{"compound": "GaMoNbSc", "space_group": "P4mm", "system": "(110) in-plane biaxial strain of +0.5%", "method": "PET-OMat-S (machine-learned potential)", "remark": "without LO-TO splitting", "maximum zone-center phonon frequency (no LO-TO splitting) [cm-1]": 248}
{"compound": "Al4SiGe3P4", "space_group": "Cm", "method": "r²SCAN", "smallest first-neighbour distance of aluminum [Å]": 2.365, "longest Al–X distance (X = first-shell neighbor) [Å]": 2.498}
{"compound": "PtNbTi2", "space_group": "Fm-3m", "method": "r²SCAN", "volume per atom [A^3/atom]": 15.9}
{"compound": "Cu2CdTiSTe3", "space_group": "Cm", "method": "GGA-PBEsol", "volume per atom [A^3/atom]": 25.6}
{"compound": "AuK3Se2", "space_group": "R-3c", "method": "GGA-PBEsol", "remark": "without LO-TO splitting", "maximum zone-center phonon frequency (no LO-TO splitting) [cm-1]": 241}
{"compound": "Sr6As3I2Cl", "space_group": "C2/m", "method": "r²SCAN", "remark": "doubtful", "CBM effective mass [mₑ]": 0.44}
{"compound": "Ti4N3", "space_group": "Cmmm", "system": "[010] axis strained uniaxially by -2.25%", "method": "GGA-PBEsol", "density of electronic states g(E) within roughly 0.2 eV on either side of the Fermi level [states/eV per atom]": 0.488, "elastic strain energy [meV/atom]": 6.108, "σ_uniaxial (tensile > 0) [GPa]": -8.393}
{"compound": "ZnBa2F6", "space_group": "P-3m1", "method": "r²SCAN", "remark": "without LO-TO splitting", "maximum zone-center phonon frequency (no LO-TO splitting) [cm-1]": 452}
{"compound": "Ru9MoTi2", "space_group": "P-3m1", "method": "SCAN", "computed band gap Eg [eV]": 0.00}
{"compound": "Mo2CuNi", "space_group": "Pmm2", "method": "GGA-PBEsol", "computed band gap Eg [eV]": 0.00}
{"compound": "Ga3AlAsN3", "space_group": "Pm", "method": "r²SCAN", "lowest optical phonon frequency at Γ (imaginary shown as negative) [cm-1]": 80.41}
{"compound": "Li4KCsAsP", "space_group": "Pmm2", "method": "GGA-PBEsol", "arithmetic mean of the Voigt and Reuss shear moduli [GPa]": 12.22, "Hill Young's modulus EH [GPa]": 30.82, "Poisson's ratio νH in the Hill approximation": 0.261, "speed of sound (longitudinal, polycrystalline) [km s⁻¹]": 3.765, "vt (polycrystal) [km s⁻¹]": 2.141}
{"compound": "Sn3C6Si", "space_group": "R3m", "method": "HSE", "computed band gap Eg [eV]": 0.00}
{"compound": "Sn2PbO6", "space_group": "Cm", "method": "GGA-PBEsol", "hole effective mass (harmonic mean over directions) [mₑ]": 2.393, "arithmetic mean of the Voigt and Reuss shear moduli [GPa]": 39.44, "Hill Young's modulus EH [GPa]": 105.7, "frequency of the highest optical mode at Γ in the computed cell [cm-1]": 702.9, "energy relative to the composition-weighted average of PbO2 and SnO2 in their C2/m forms [meV/atom]": 8.157, "Poisson's ratio νH in the Hill approximation": 0.340}
{"compound": "LuSbSe", "space_group": "I4/mmm", "method": "GGA-PBEsol", "volume per atom [A^3/atom]": 23.7}
{"compound": "Ag2O3", "space_group": "Fdd2", "observed": "a = 10.49, b = 12.869, c = 3.664 Å (diffraction, on the paper's own axes), density 7.084 g/cm³", "method": "r²SCAN", "a-axis lattice constant [Å]": 10.49, "b lattice parameter [Å]": 12.90, "lattice constant c [Å]": 3.695, "theoretical density [g/cc]": 7.002, "mean nearest-neighbour (NN) spacing [Å]": 1.982}
{"compound": "FeTi4", "space_group": "I4/m", "method": "PET-OMat-S (machine-learned potential)", "c44 [GPa]": 39.86, "Poisson's ratio νH in the Hill approximation": 0.402, "speed of sound (longitudinal, polycrystalline) [km s⁻¹]": 5.455, "vt (polycrystal) [km s⁻¹]": 2.213, "ΘD (elastic) [K]": 299.4}
{"compound": "Zn2GeSiN4", "space_group": "I-4", "system": "(001) in-plane biaxial strain of -3%", "method": "PBEsol on HSE06 bands + SOC", "directionally averaged electron mobility at 300 K [cm²/(V s)]": 702.0, "mean mobility of electrons parallel to the strained plane at T = 300 K [cm²/(V s)]": 690.9, "electron mobility perpendicular to the strained plane at 300 K [cm²/(V s)]": 724.2}
{"compound": "CuCdPbMgTe4", "space_group": "P2/m", "method": "GGA-PBEsol", "ΘD (elastic) [K]": 188.8}
{"compound": "Pb4GaZn3Mn4", "space_group": "Amm2", "method": "AM05", "remark": "not the ground state", "net spin moment [Bohr magnetons per atom]": 1.10}
{"compound": "In2BNP2", "space_group": "Cm", "system": "-0.75% uniaxial strain along [001]", "method": "r²SCAN", "remark": "doubtful: the gap is so narrow that the bands may be crossed or inverted", "computed direct band gap [eV]": 0.230}
{"compound": "Ca2NI", "space_group": "P63/mmc", "method": "GGA-PBEsol", "volume per atom [A^3/atom]": 22.0}
{"compound": "TiAs2O6H2", "space_group": "P-3", "system": "keeping the TiAs2O6F2 lattice", "method": "rVV10", "mean nearest-neighbour (NN) spacing [Å]": 1.669, "first-shell ⟨d⟩ at the H site [Å]": 1.524}
{"compound": "RhIr2Mg3", "space_group": "P4/mmm", "system": "on the lattice of RhNi2Mg3", "method": "MS-B86bl", "density of electronic states g(E) within roughly 0.2 eV on either side of the Fermi level [states/eV per atom]": 0.756}
{"compound": "GaAu2BaGe", "space_group": "I-4m2", "method": "rev-vdW-DF2", "ΔHf [eV per atom]": -0.55}
{"compound": "AlGaNAs", "space_group": "P-4m2", "system": "keeping the GaAlNP lattice", "method": "r²SCAN", "density of electronic states g(E) within roughly 0.2 eV on either side of the Fermi level [states/eV per atom]": 0.102}
{"compound": "Ta2Ti2CN3", "space_group": "P3m1", "method": "MACE-MPA-0 (machine-learned potential)", "c44 [GPa]": 41.98, "Poisson's ratio νH in the Hill approximation": 0.344, "speed of sound (longitudinal, polycrystalline) [km s⁻¹]": 6.581, "vt (polycrystal) [km s⁻¹]": 3.207, "ΘD (elastic) [K]": 488.7}
{"compound": "Ni2Ti2GeSi", "space_group": "R3m", "method": "GGA-PBEsol", "lowest optical phonon frequency at Γ (imaginary shown as negative) [cm-1]": 95.42}
{"compound": "Zn4Mg2S3Te3", "space_group": "P3m1", "method": "PBEsol+D3", "computed band gap Eg [eV]": 0.38}
{"compound": "YScN2", "space_group": "Pmmn", "method": "GGA-PBEsol", "lowest optical phonon frequency at Γ (imaginary shown as negative) [cm-1]": 133.5}
{"compound": "VHfGe4", "space_group": "C2/m", "method": "PET-OMat-S (machine-learned potential)", "bulk modulus [GPa]": 116}
{"compound": "GeSiN2O", "space_group": "Cm", "system": "+0.5% biaxial strain in the (001) plane", "method": "r²SCAN", "volume per atom [A^3/atom]": 12.9}